{"formula": "monoclinic Pb5HfTi4O15", "sg": "Cm, #8", "xc": "r2SCAN+U", "net spin moment [μB/atom]": 0.00}
{"formula": "Sc4FeGa12", "sg": "Im-3m", "xc": "DFT (r2SCAN)", "net spin moment [μB/atom]": 0.10}
{"formula": "rhombohedral KDyTe2", "sg": "R-3m, #166", "xc": "DFT (r2SCAN)", "remark": "4f moments left out", "net spin moment [μB/atom]": 0.00}
{"formula": "orthorhombic Ta6Mo5Ni", "sg": "Immm, #71", "xc": "DFT (r2SCAN)", "net spin moment [μB/atom]": 0.00}
{"formula": "ScHf3N", "sg": "Pmn21", "xc": "DFT-PBEsol", "net spin moment [μB/atom]": 0.00}
{"formula": "rhombohedral Sc24In7SbS48", "sg": "R3, #146", "xc": "r2SCANh", "net spin moment [μB/atom]": 0.00}
{"formula": "monoclinic CaBiMg28Cr2O32", "sg": "C2/m, #12", "xc": "r2SCAN+U", "remark": "the magnetic order is undecided", "net spin moment [μB/atom]": 0.14}
{"formula": "monoclinic Ba16TiSn7O32", "sg": "C2/m, #12", "xc": "r2SCANh", "net spin moment [μB/atom]": 0.00}
{"formula": "orthorhombic NaCaBN2", "sg": "Pnma, #62", "xc": "DFT (r2SCAN)", "net spin moment [μB/atom]": 0.00}
{"formula": "Cd2SeS", "sg": "P3m1", "xc": "r2SCAN+rVV10", "net spin moment [μB/atom]": 0.00}
{"formula": "monoclinic Cr4Sn3(BP3O12)(PO4)5", "sg": "Cm, #8", "xc": "r2SCAN+U", "remark": "the magnetic order is undecided", "net spin moment [μB/atom]": 0.31}
{"formula": "monoclinic Tb2Ir2Sn", "sg": "C2/c, #15", "xc": "DFT (r2SCAN)", "remark": "4f moments left out", "net spin moment [μB/atom]": 0.00}
{"formula": "CrO2", "sg": "Pnma", "xc": "r2SCANh", "net spin moment [μB/atom]": 0.67, "experiment": "CrO2 (P42/mnm): net moment 0.667 μB/atom (roughly, at 10 K, by magnetometry, on a powder)"}
{"formula": "hexagonal HoCuIn", "sg": "P-62m, #189", "xc": "DFT (r2SCAN)", "remark": "4f moments left out", "net spin moment [μB/atom]": 0.00}
{"formula": "hexagonal ZrIrIn", "sg": "P-62m, #189", "xc": "r2SCAN+rVV10", "remark": "the magnetic order is undecided", "net spin moment [μB/atom]": 0.03}
{"formula": "xenotime-type LuAsO4", "xc": "DFT (r2SCAN)", "net spin moment [μB/atom]": 0.00}
{"formula": "Sc5Zr4N10", "sg": "C2/m", "xc": "DFT (r2SCAN)", "net spin moment [μB/atom]": 0.00}
{"formula": "orthorhombic ZnBe31O32", "sg": "Fmm2, #42", "xc": "DFT (r2SCAN)", "net spin moment [μB/atom]": 0.00}
{"formula": "Sc3Se3S", "sg": "I4132", "xc": "DFT (r2SCAN)", "net spin moment [μB/atom]": 0.00}
{"formula": "monoclinic ordered Sc3Se0.5S1.5", "sg": "P21/m, #11", "xc": "DFT (r2SCAN)", "remark": "the magnetic order is undecided", "net spin moment [μB/atom]": 0.07}
{"formula": "pyroxene SrCoGe2O6", "xc": "r2SCAN+U", "net spin moment [μB/atom]": 0.00}
{"formula": "Pt2As2N", "sg": "P-3m1", "xc": "DFT (r2SCAN)", "net spin moment [μB/atom]": 0.00}
{"formula": "tetragonal Ti3Re2Au", "sg": "P4/mmm, #123", "xc": "DFT (r2SCAN)", "net spin moment [μB/atom]": 0.00}
{"formula": "orthorhombic Sc4HfN5", "sg": "Immm, #71", "xc": "DFT (r2SCAN)", "net spin moment [μB/atom]": 0.00}